Simulation summary

According to rev-vdW-DF2, Ni2AlP (#14) has a near-Fermi-level density of states (DOS, window half-width ≈ 0.4 eV) of 0.318 states/eV per atom. At the HSE06 hybrid DFT level, Ta5Mo2 (#139) shows a calculated energy gap of 0.0 eV. At the MACE-MPA-0 (machine-learned potential) level, the (10-10) surface plane of SrZn2 (#194) (15.0 Å film) shows an E_surf of 0.5 J m-2. According to vdW-DF3-opt2, the (001) surface of Ag4SiO4 (P42/n) (7.0 Å film) (remark: doubtful: it includes the strain energy of another functional's geometry) has an E_surf of 0.8 J m-2. According to TASK, the (110) surface plane of BeGeAs2 (#122) (11.4 Å film) has an EA of 4.5 eV. Measurements on GaP (F-43m) find a volume of 20.24 Å³/atom (diffraction). According to GFN1-xTB (tight binding), rock-salt GaP has a volume of 19 Å^3/atom. At the DFT (PBEsol) level, the (110) surface plane of half-Heusler GdPdBi (11.8 Å film) shows an E_surf of 1.1 J m-2. According to DFT (PBEsol), the (100) surface of UCuBi2 (P4/nmm) (6.8 Å film) (remark: not the ground state) has an E_surf of 0.9 J m-2. At the r2SCAN meta-GGA level, a neutral Ag vacancy (next to 5 Ag, 2 Al and 5 Cu) in Ag5Cu6Al (Cm) (36-atom cell, from the pure elements) shows a formation energy of 0.8 eV. At the DD-r2SCANH level, a neutral vacant Se site (Va_Se) (site 4 of 7) in ordered Cd0.75Zn0.25S0.125Se0.875 (#156) (48-atom cell) shows a calculated width of the largest electronic gap close to EF of 2.155 eV and a calculated E_LUMO − E_HOMO of 2.155 eV. At the r2SCAN meta-GGA level, HfTiSe4 (Pc) (remark: doubtful) shows a CBM effective mass of 1.72 m_0. According to r2SCAN+rVV10+SOC, RaFAt (#129) (remark: doubtful: it includes the strain energy of another functional's geometry) has a formation enthalpy of -2.9 eV per atom. According to mBEEF, the (100) surface plane of Sc2Au2Zn3 (#12) (4.4 Å film) has a near-Fermi-level density of states (DOS, window half-width ≈ 0.2 eV) of 0.704 states/eV per atom. At the HSE06 hybrid DFT level, Ir incorporated on the Be sublattice (Ir_Be) in orthorhombic BeSiN2 (#33) (1 in 8) shows a calculated width of the largest electronic gap close to EF of 1.934 eV, a calculated E_LUMO − E_HOMO of 1.934 eV and a total magnetization of the cell of 3 μB. According to OFR2, the (001) surface of Mg5Pt6Al (Immm) (18.7 Å film) has a near-Fermi-level density of states (DOS, window half-width ≈ 0.2 eV) of 0.332 states/eV per atom. According to DFT-LDA, the (110) surface of RuNi4Al5 (C2/m) (7.7 Å film) has a work function Φ of 4.8 eV.